Calculated properties

The (110) surface of Mg2CoIr5B2 [P4/mbm] (ending in 2 Co over MgIr2 and, on the other side, ending in MgIr2 over B) was studied in r2SCAN meta-GGA, where its mean surface energy γ equals 2.21 J/m² and its mean tensile surface stress averaged over in-plane directions equals 2.9 N/m.

Within r2SCAN with HSE06 band edges, the point defect v_{Ca} in pectolite (NaCa2Si3O8(OH)) (Wyckoff position 2i (0.36, 0.42, 0.15), at the chemical potential limit that most favours the defect) is found to have a defect formation energy at mid-gap of 1.53 eV.

Within r2SCAN with HSE06 band edges, the point defect N_{O} in trigonal Cs1 O8 P2 Sb1 [P-3] (Wyckoff site 6g, x = 0.06, y = 0.35, z = 0.37) is found to have a zero-phonon line for electron capture in charge state 0 of 2.65 eV, a relaxation energy E_rel (electron capture, initial charge 0) of 1.44 eV, a mean phonon energy Eph for capture of an electron by the 0 charge state of 77 meV, a Huang–Rhys factor S (lower bound, electron capture, q = 0) of 18.7, a classical activation energy for non-radiative electron capture by a centre of charge 0 of 0.25 eV and a PL peak position for radiative electron capture by the 0 charge state of 1.21 eV.

Within r2SCAN meta-GGA, the (110) face of triclinic Ge7 Si25 [P1] (outermost layer GeSi7, subsurface 8 Si) is found to have an electron work function of 5.1 eV.

The (110) surface of rock-salt YP [Fm-3m] (ending in YP over YP) was studied in r2SCAN meta-GGA, where its electron work function equals 3.8 eV.

The (10-12) surface of Ba3TeS2 [P-3m1] (ending in Ba3TeS2 over Ba3TeS2) was studied in r2SCAN+rVV10, where its specific surface energy equals 0.4 J/m².

Within r2SCAN with HSE06 band edges, V on W's site in Sr3W2O9 [C2/c] (in the growth that favours it most) (remark: further charges may be stable) is found to have a formation energy (charge +3, Fermi level at VBM) of -1.02 eV, a formation energy (charge +2, Fermi level at VBM) of -0.36 eV, a formation energy (charge +1, Fermi level at VBM) of 0.60 eV, a formation energy (charge 0, Fermi level at VBM) of 1.80 eV, a formation energy (charge -1, Fermi level at VBM) of 2.98 eV and a formation energy (charge -2, Fermi level at VBM) of 6.70 eV.

The (100) surface of PrMoO4Br [P-1] (ending in O over O and Br, from the bulk band edges) was studied in r2SCAN meta-GGA (remark: 4f levels left out), where its ionization potential (IP) equals 7.5 eV.

The point defect N_{S} in orthorhombic Cu2 S2 Se1 Si1 [Imm2] (under the most favorable growth conditions for the defect) was studied in r2SCAN with HSE06 band edges (remark: further charges may be stable), where its formation energy (charge -1, Fermi level at VBM) equals 3.11 eV.

Within r2SCAN with HSE06 band edges, the point defect Ge_{B} in monoclinic silver metaborate [Cc] (reservoirs: phases into which the host would decompose) (remark: further charges may be stable) is found to have a defect formation energy at mid-gap of 2.05 eV.

Within r2SCAN meta-GGA, the (110) surface of PdF2 [Pa-3] (ending in half a plane of Pd2F2 over F) is found to have a mean surface energy γ of 0.80 J/m², an energy of filled surface states above the top of the valence band of 0.18 eV, an empty surface state depth below EC of 0.70 eV and a mean tensile surface stress averaged over in-plane directions of -0.8 N/m.

Within r2SCAN+rVV10, the (110) face of monoclinic C14H8AgN5 [C2/c] (outermost layer Ag, subsurface N, H and N) is found to have an average surface stress (fxx + fyy)/2 (positive in tension) of 0.3 N/m.

Within r2SCAN with HSE06 band edges, the point defect Al_{Si} in hexagonal Hf1 O9 Si3 Sr1 [P-6c2] (under the most favorable growth conditions for the defect) (remark: further charges may be stable) is found to have a formation energy (charge 0, Fermi level at VBM) of 2.09 eV and a formation energy (charge -1, Fermi level at VBM) of 3.86 eV.

Within r2SCAN meta-GGA, the (010) surface of Ta5Si [Cmmm] (ending in TaSi over 2 Ta and, on the other side, ending in 2 Ta over 2 Ta) is found to have a mean surface energy γ of 2.25 J/m² and a mean tensile surface stress averaged over in-plane directions of 4.3 N/m.

Within r2SCAN+rVV10, the (100) face of orthorhombic Au1 La1 S1 Sr1 Te2 [Cmcm] (outermost layer Au1 La1 S1 Sr1 Te2, subsurface Au1 La1 S1 Sr1 Te2, from the bulk band edges) is found to have an ionization potential (IP) of 4.4 eV.

Within r2SCAN meta-GGA, the neutral point defect v_{Fe} in tetragonal iron disilicide (in the iron-rich limit) is found to have a defect formation energy without geometry optimisation of 1.07 eV.

CrNpSe4 [P2/m] was studied in r2SCAN+rVV10, where its nearest-neighbour Cr–Se distance equals 2.54 angstrom and its nearest-neighbour Np–Se distance equals 2.70 angstrom.

Vacancy-mediated Ba self-diffusion in barium oxide (rock-salt, q = -2) was studied in r2SCAN meta-GGA (remark: not checked against measurements), where its activation energy for one nearest-neighbor hop (3.92 Å) equals 1.22 eV.

The (10-11) surface of Sc3IrGa5 [P-62m] (ending in half a plane of Ga over Sc) was studied in r2SCAN meta-GGA, where its mean surface energy γ equals 1.69 J/m² and its mean tensile surface stress averaged over in-plane directions equals 0.6 N/m.

P on Si's site in MgSiO3 [Pbca] (site 8c at 0.05 0.73 0.66) was studied in r2SCAN with HSE06 band edges, where its (+/0) level relative to the valence band maximum equals 5.15 eV and its (+/0) level's depth below the conduction band minimum equals 1.62 eV.

Tb on Ag's site in Ag2W2O7 [P-1] (site 2i at 0.22 0.83 0.54) was studied in DD-RSH-CAM (remark: further charges may be stable; 4f levels left out), where its (2+/+) level relative to the valence band maximum equals 3.00 eV, its (2+/+) level's depth below the conduction band minimum equals 0.99 eV, its (+/0) level relative to the valence band maximum equals 3.14 eV and its (+/0) level's depth below the conduction band minimum equals 0.84 eV.

A random alloy of MoSTe [P63/mmc] was studied in HSE06 hybrid DFT, where its calculated Eg^SOC equals 1.32 eV, its calculated smallest direct band-gap energy Eg,dir equals 1.75 eV and its calculated bandgap bowing coefficient b equals 0.14 eV.

The (110) face of monoclinic ordered In0.5GaAl0.5O3 [C2/c] (outermost layer O, subsurface In) was studied in r2SCAN meta-GGA, where its energy of filled surface states above the top of the valence band equals 0.16 eV and its average surface stress (fxx + fyy)/2 (positive in tension) equals 1.7 N/m.

Within r2SCAN meta-GGA, a nearest-neighbor W_{Hf}–C_{O} pair in monoclinic hafnium oxide [P21/c] (remark: C_O–W_Hf(+5) has rearranged away from the named sites; C_O–W_Hf can rearrange into a lower defect) is found to have a complex binding energy for (C_{O}-W_{Hf})^{5+} formed from C_{O}^{3+} + W_{Hf}^{2+} (positive = bound) of -0.53 eV.

The (210) face of cubic bismuth iridium selenide (BiIrSe) [P213] (outermost layer half a plane of Ir, subsurface Bi2Se2) was studied in r2SCAN meta-GGA, where its change in distance of the outermost Ir atoms from the slab midplane on relaxation equals -1.45 angstrom.

N_{i} diffusion in IGZO (ordered crystalline, q = +3) was studied in r2SCAN meta-GGA (remark: this method missed its lab check), where its E_mig for diffusion along [0 1 0] equals 0.98 eV.

Within r2SCAN with HSE06 band edges, the point defect v_{Bi} in orthorhombic strontium bismuth tantalate [Aea2] (under the most favorable growth conditions for the defect) (remark: By its imaginary polar vibration the perfect crystal would distort at 0 K, and these numbers are for the undistorted form) is found to have a formation energy (charge +3, Fermi level at VBM) of 1.16 eV, a formation energy (charge +2, Fermi level at VBM) of 1.10 eV, a formation energy (charge +1, Fermi level at VBM) of 2.08 eV, a formation energy (charge 0, Fermi level at VBM) of 4.01 eV, a formation energy (charge -1, Fermi level at VBM) of 5.88 eV and a formation energy (charge -3, Fermi level at VBM) of 8.40 eV.

Within r2SCAN+rVV10, rhombohedral magnesium thiogallate [R-3m] is found to have an atomic volume of 21 Å^3/atom. In the lab, MgGa2S4 (C2/c) shows a volume of 20.81 Å³/atom (diffraction).

orthorhombic Br1 Ga1 I2 Sn1 [Cmcm] was studied in r2SCAN+rVV10, where its calculated energy band gap equals 1.9 eV.

Within r2SCAN+rVV10 with HSE06 band edges, the point defect Te_{Zn} in defect chalcopyrite zinc aluminum telluride is found to have a number of singly occupied orbitals in the +2 charge state of 0.00, a number of singly occupied orbitals in the +1 charge state of 1, a number of singly occupied orbitals in the 0 charge state of 0.00, a number of singly occupied orbitals in the -1 charge state of 1 and a number of singly occupied orbitals in the -2 charge state of 0.00.

Within r2SCAN meta-GGA, hexagonal Ge1 Nb3 O6 [P63/mcm] is found to have a nearest-neighbour Nb–O distance of 2.08 angstrom and a nearest-neighbour Ge–O distance of 2.39 angstrom.

Within r2SCAN meta-GGA, a nearest-neighbor O_{i}–Cl_{C} pair in 4H-silicon carbide is found to have a (3+/+) level relative to the valence band maximum of 0.15 eV, a (+/0) level relative to the valence band maximum of 2.14 eV and a (0/-) level relative to the valence band maximum of 2.63 eV.